Computed values

* GeC (germanium carbide), isolated sheet, two monolayers stacked with a 180° twist, carbon above germanium: rev-vdW-DF2 cell length a 3.230 Å, mean NN distance 1.865 Å, vertical distance between the top and bottom atoms 3.554 Å, vertical separation of the two layer centers 3.547 Å
* TiFeSn (F-43m): DFT-PBE cell length a 6.037 Å, density ρ 6.713 g/cm3, mean NN distance 2.614 Å, average distance from Fe to its 8 nearest neighbors 2.614 Å; vs experimental value: a = 6.33 Å (diffraction)
* hexagonal MoSe₄Ta (P6̄m2): rev-vdW-DF2 cell length a 3.374 Å, c 12.94 Å, density ρ 7.716 g/cm3, mean NN distance 2.566 Å, average distance from Se to its 3 nearest neighbors 2.566 Å
* fcc cobalt metal: DFT-PBE cell length a 3.523 Å, density ρ 8.949 g/cm3, mean NN distance 2.491 Å, average distance from Co to its 12 nearest neighbors 2.491 Å; vs experimental value: a = 3.55 Å (β, fcc), density 8.7 g/cm³ (α, fcc, high-temperature phase)
* wurtzite ZnO (P63mc): DFT-PBE cell length a 3.287 Å, c 5.306 Å, density ρ 5.445 g/cm3, mean NN distance 2.003 Å, average distance from Zn to its 4 nearest neighbors 2.005 Å; vs experimental value: a = 3.25, c = 5.19 Å (zincite), density 5.67 g/cm³ (zincite)
* NbS₂ (niobium disulphide), isolated sheet: PBE+D3(BJ) cell length a 3.309 Å, mean NN distance 2.471 Å, vertical distance between the top and bottom atoms 3.134 Å
* rhombohedral C₂NbTaV (R3m): DFT (r2SCAN) cell length a 3.093 Å, c 21.66 Å, density ρ 9.681 g/cm3, mean NN distance 2.143 Å, average distance from Nb to its 3 nearest neighbors 2.144 Å
* Bi₂STe₂, isolated sheet, 2L, parallel, top-layer Te over bottom-layer S: r2SCAN+D3(BJ) cell length a 4.248 Å, mean NN distance 3.016 Å, vertical distance between the top and bottom atoms 17.22 Å, vertical separation of the two layer centers 10.19 Å
* SnSb2Te4, sheet, two layers, turned 180°, Te over Sb: rev-vdW-DF2 cell length a 4.341 Å, mean NN distance 3.076 Å, vertical distance between the top and bottom atoms 25.23 Å, vertical separation of the two layer centers 14.07 Å
* MoTe2, sheet, two layers, turned 180°, Te over a hollow: rev-vdW-DF2 cell length a 3.550 Å, mean NN distance 2.738 Å, vertical distance between the top and bottom atoms 10.87 Å, vertical separation of the two layer centers 7.237 Å
* InAlSbAs (Pmm2): DFT-PBE cell length a 4.351 Å, lattice parameter b 4.400 Å, c 6.195 Å, density ρ 4.738 g/cm3, mean NN distance 2.617 Å, average distance from Sb to its 4 nearest neighbors 2.747 Å
* SnS₂ (tin(IV) sulfide), isolated sheet, bilayer, 180° twist, S on top of S: PBE+D3(BJ) cell length a 3.660 Å, mean NN distance 2.584 Å, vertical distance between the top and bottom atoms 9.581 Å, vertical separation of the two layer centers 6.606 Å
* Sb₂SeTe₂, isolated sheet: PBE+D3(BJ) cell length a 4.160 Å, mean NN distance 2.947 Å, vertical distance between the top and bottom atoms 7.285 Å
* MnNiSeTe (P3m1): DFT-PBE cell length a 3.894 Å, c 5.739 Å, density ρ 7.055 g/cm3, mean NN distance 2.624 Å, average distance from Se to its 6 nearest neighbors 2.628 Å
* orthorhombic Mo₂P₄TaW (Pmm2): DFT (r2SCAN) cell length a 3.250 Å, lattice parameter b 6.443 Å, c 5.645 Å, density ρ 9.561 g/cm3, mean NN distance 2.464 Å, average distance from P to its 6 nearest neighbors 2.475 Å
* hexagonal MoN (molybdenum mononitride) (P6₃/mmc): DFT-PBE cell length a 2.859 Å, c 11.40 Å, density ρ 9.049 g/cm3, mean NN distance 2.165 Å, average distance from Mo to its 6 nearest neighbors 2.181 Å; vs experimental value: MoN (phase not stated): density 9180 kg/m³
* trigonal S₂SeSn₃ (P3̄m1): DFT-PBE cell length a 4.186 Å, c 10.25 Å, density ρ 5.330 g/cm3, mean NN distance 2.947 Å, average distance from Sn to its 6 nearest neighbors 2.960 Å
* MnP-type PdGe (Pnma): DFT-PBE cell length a 5.871 Å, lattice parameter b 3.556 Å, c 6.340 Å, density ρ 8.986 g/cm3, mean NN distance 2.519 Å, average distance from Ge to its 8 nearest neighbors 2.697 Å; vs experimental value: a = 5.782, b = 3.481, c = 6.259 Å (on the paper's own axes)
* monoclinic As₂MoP₂W (Cm): DFT (r2SCAN) cell length a 11.47 Å, lattice parameter b 3.230 Å, c 5.163 Å, density ρ 8.538 g/cm3, mean NN distance 2.354 Å, conventional-cell β 90.60 degrees
* InGaSSe, sheet, two layers, parallel, Se over a hollow: r2SCAN+D3(BJ) cell length a 3.805 Å, mean NN distance 2.491 Å, vertical distance between the top and bottom atoms 13.10 Å, vertical separation of the two layer centers 8.133 Å
* tetragonal LaNb₂O₈Sc (I4̄): DFT-PBEsol cell length a 5.187 Å, c 10.91 Å, density ρ 5.628 g/cm3, mean NN distance 1.951 Å, average distance from Nb to its 4 nearest neighbors 1.875 Å
* tetragonal CoNiSi₄ (P4/mmm): DFT-PBEsol cell length a 3.784 Å, c 5.334 Å, density ρ 5.000 g/cm3, mean NN distance 2.307 Å, average distance from Si to its 10 nearest neighbors 2.530 Å
* GaSe (gallium(II) selenide), isolated sheet, 2L, parallel orientation, Se eclipsing Se: r2SCAN+D3(BJ) cell length a 3.749 Å, mean NN distance 2.444 Å, vertical distance between the top and bottom atoms 13.43 Å, vertical separation of the two layer centers 8.676 Å
* BiSbTe3, sheet: PBE+D3(BJ) cell length a 4.293 Å, mean NN distance 3.051 Å, vertical distance between the top and bottom atoms 7.499 Å